Q: What does PBEsol give for Ag$_7$Cu$_3$ (110) (space group P4/mmm, No. 123) (8.1 Å thick film)?
A: The density of states within about 0.2 eV of the Fermi level is 0.264 states/eV per atom.

Experimentally, NdCo2P2 (I4/mmm) has an ordered moment of 2.78 μB (for Nd, 2 K, neutron powder diffraction).
Q: What does HSE06 give for NdCo2P2 (space group I4/mmm)?
A: The density of states within about 0.2 eV of the Fermi level is 0.735 states/eV per atom, the spin polarisation near the Fermi level is 52.54 % and the largest spin moment on one atom is 3.212 μB.

Q: What does LDA give for the (10-11) surface of Ag2Al3 (space group R-3m) (7.6 Å film)?
A: The density of states within about 0.2 eV of the Fermi level is 0.345 states/eV per atom.

Q: What does r2SCAN give for Ta$_3$As (100) (space group I$\bar{4}$, No. 82) (12.9 Å thick film)?
A: The density of states within about 0.2 eV of the Fermi level is 0.644 states/eV per atom.